Calculated properties

[PET-OMAD-S (machine-learned potential)] InCuS2 [P3m1, No. 156]: volume = 18.9 Å³/atom [experiment: InCuS2 (I-42d): volume 21.20 Å³/atom (diffraction)]
[SevenNet-l3i5 (machine-learned potential)] GaAlSb2 [Pmn21, No. 31]: bulk modulus = 36 GPa
[HSE06@PBE] Rb4CdAsP [R3m], on the lattice of K4CdAsP: calculated band gap = 1.36 eV
[r²SCAN] HfZrCN [P3m1], -1.2% uniaxial strain along [1-100]: volume = 12.2 Å³/atom
[PBE] Sc2Au2Sn [P4/mbm, No. 127], in the Sc2Ni2Sn lattice: density of states within about 0.2 eV of the Fermi level = 0.365 states/eV per atom
[GFN1-xTB (tight binding)] rutile TiO2 [P42/mnm, No. 136], biaxially strained by -2.4% in the (100) plane: calculated smallest direct gap = 1.477 eV [experiment: unstrained TiO2 (rutile, P42/mnm): smallest direct gap 3.2 eV]
[PBE] Rb2K2Se3S3 [Cm, No. 8]: bulk modulus = 13 GPa
[PBE+D3(BJ)] Ga4TeSe3 [P3m1, No. 156]: lowest optical phonon at the zone centre (negative if imaginary) = 20.07 cm⁻¹
[MACE-MPA-0 (machine-learned potential)] MgHg2STe2 [P3m1, No. 156]: elastic constant C44 = 13.49 GPa, Poisson's ratio (Hill average) = 0.330, longitudinal speed of sound in a polycrystal = 3.102 km/s, transverse speed of sound in a polycrystal = 1.561 km/s, elastic Debye temperature = 162.5 K
[PBE] 2H-CuAlO2 [P63/mmc, No. 194]: bulk modulus = 168 GPa [experiment: CuAlO2 (R-3m): bulk modulus 200 GPa (high-pressure X-ray diffraction)]
[SevenNet-l3i5 (machine-learned potential)] LaFeO3 [Pm-3m, No. 221]: volume = 12.4 Å³/atom [experiment: LaFeO3 (Pnma): volume 12.10 Å³/atom (50 K, diffraction)]
[LDA] Sn2Ge5Pb [R3m, No. 160]: density of states within about 0.2 eV of the Fermi level = 0.135 states/eV per atom